Compound	Space group	System	Functional	Remark	Computed band gap [eV]	experimental value
FeAlGe	P4/nmm	-	r²SCAN	-	0.0	-
orthorhombic ZrGaSi₂	Pmmn	-	r²SCAN	-	0.0	-
rhombohedral PdPt₂Au	R3̄m	-	r²SCAN	-	0.0	-
BeInAl2SiN5	P21	-	HSE06	-	4.6	-
cubic Sr₂FeRuO₆	Fm3̄m	-	HSE06	-	2.3	-
Nb3WC4	R-3m	-	r²SCAN	-	0.0	-
triclinic Ba₂PdMoTe₄	P1̄	-	r²SCAN	-	0.0	-
orthorhombic Co₂MnO₅(OH)	Pmn2₁	-	r²SCAN	-	0.0	-
cubic Sc₄NiZn	F4̄3m	-	r²SCAN	-	0.0	-
Y3(C6N9)(CN2)3	C2/m	-	r2SCAN+rVV10	-	2.8	-
monoclinic HfW₂O₆	P2₁/c	-	r²SCAN	-	0.0	-
chalcopyrite AgGaS₂	-	-	HSE06	-	2.2	band gap = 2.73 eV
cubic Li₃FeN₂	Ia3̄	-	HSE06	-	2.6	-
orthorhombic Ga₃VO₆	Pbca	-	r2SCAN+U	-	1.9	-
tetragonal Cu₂PtSi	I4/mcm	-	r²SCAN	-	0.0	-
tetragonal Rh₂WO₆	P4₂/mnm	-	HSE06	-	1.2	-
Ba2GaO3	P-1	-	r²SCAN	-	0.5	-
orthorhombic TlTiF₅	Pnma	-	HSE06	-	4.8	-
hexagonal InZr₂SiN₅	P6₃/mmc	-	r²SCAN	-	0.9	-
Pr4RuPt7	R-3m	-	r²SCAN	4f levels left out	0.0	-
monoclinic BeB₂O₄	Pc	-	HSE06	-	10.4	-
triclinic Ba₄CuInBi₄	P1̄	spin-paired calculation	r²SCAN	-	0.0	-
cubic CsAuSn₂	Fd3̄m	-	HSE06	-	0.0	-
monoclinic Y₂ZrGeSe₆	C2/m	-	r2SCAN+rVV10	-	1.3	-